Calculated properties

When Bi4Te3 (R-3m) is measured, the volume is 34.22 Å³/atom (diffraction). With DFT-PBEsol, we obtain for pilsenite (Bi4Te3) an average volume per atom of 34 Å³ per atom.

Calculations on Ba3Ti2SnO9 (space group Cmmm, no. 65) (-3% biaxial strain parallel to (001), zero out-of-plane strain) with rigid-ion Morse (force field) yield an energy relative to the unstrained structure of 29.96 meV/atom and an avg. in-plane stress (+ = tension) of -13.17 GPa.

Measurements on unstrained In0.5Ga0.5Sb (alloy, F-43m) find a band gap of 0.34 eV. With DFT-PBE, we obtain for ordered In0.5Ga0.5Sb (space group P3m1, no. 156) (uniaxial [1-100] strain of -3%) (remark: doubtful: the gap is so narrow that the bands may be crossed or inverted) a calculated minimum direct band gap of 0.092 eV.

With PET-OMAD-S (machine-learned potential), we obtain for rock-salt lanthanum monophosphide (space group Fm-3m, no. 225) ((001)-plane biaxial strain: +1.5%) an energy relative to the unstrained structure of 5.657 meV/atom and an avg. in-plane stress (+ = tension) of 2.179 GPa.

Measurements on LiTaO3 (R3c) find a volume of 10.57 Å³/atom (293 K, diffraction). Calculations on ferroelectric LiTaO3 (space group R3c) with DFT (r2SCAN) yield an average volume per atom of 11 Å³ per atom.

With DFT-PBE, we obtain for W6AlSiC4 (space group P-6m2, no. 187) (with the lattice vectors of Ti6AlSiC4) an electronic density of states near the Fermi level (within about 0.4 eV) of 0.620 states/eV per atom.

Calculations on Sc2MnS4Cl2 (space group I4/mmm, no. 139) with DFT-PBE yield an average volume per atom of 28 Å³ per atom.

Calculations on Pb3ZrTi2O9 (space group Pmm2, no. 25) (-4.5% biaxial strain parallel to (010), zero out-of-plane strain) with revPBE yield a calculated minimum direct band gap of 2.245 eV.

Calculations on PbSi4C4Sn (space group R3m, no. 160) with LAK (remark: doubtful) yield an electronic density of states near the Fermi level (within about 0.2 eV) of 0.116 states/eV per atom.

With PET-OMat-S (machine-learned potential), we obtain for MgO (magnesium monoxide) ((111)-plane biaxial strain: +1.6%) an energy relative to the unstrained structure of 5.561 meV/atom and an avg. in-plane stress (+ = tension) of 5.646 GPa.

With DFT (LDA), we obtain for a sheet of ordered W0.5Mo0.5S2 (ε_biax = +1.5% in plane) an avg. NN distance rNN of 2.394 Å, a geometric thickness (center to center of the outermost atoms) of 3.086 Å, a minimum first-shell coordination distance d_min of S of 2.391 Å and a d_max from S to its first coordination shell of 2.399 Å.

Calculations on LaSc2LuO6 (space group R32) with MACE-MPA-0 (machine-learned potential) yield a ΔEf of -3.6 eV atom⁻¹.

Calculations on AgAlB4C4 (space group P2/m, no. 10) with DFT-PBE yield an average volume per atom of 10 Å³ per atom.

Calculations on Hf2Ti2C3N (space group R-3m) (+1.5% uniaxial strain along [0001]) with DFT-PBE yield an electronic density of states near the Fermi level (within about 0.2 eV) of 0.151 states/eV per atom, an energy relative to the unstrained structure of 3.414 meV/atom and a σ (uniaxial, tension positive) of 6.593 GPa.

Calculations on KLaTi2O6 (space group Amm2) (+2% uniaxial strain along [001]) with MACE-MPA-0+D3(BJ) (machine-learned potential) yield an average volume per atom of 12 Å³ per atom.

With DFT (r2SCAN), we obtain for Pb2SnZr3O9 (space group P-3m1) an average volume per atom of 14 Å³ per atom.